Compound & Space group & Method & Remark & ΔHf [eV per atom] & measured \\
\hline
NaTe₂O₆ & No. 227 & r2SCAN & - & -1.12 & - \\
PtNi & No. 164 & r2SCAN & doubtful: it includes the strain energy of another functional's geometry & 0.02 & PtNi (P4/mmm): formation enthalpy = -19 kJ/mol (298 K, calorimetry) \\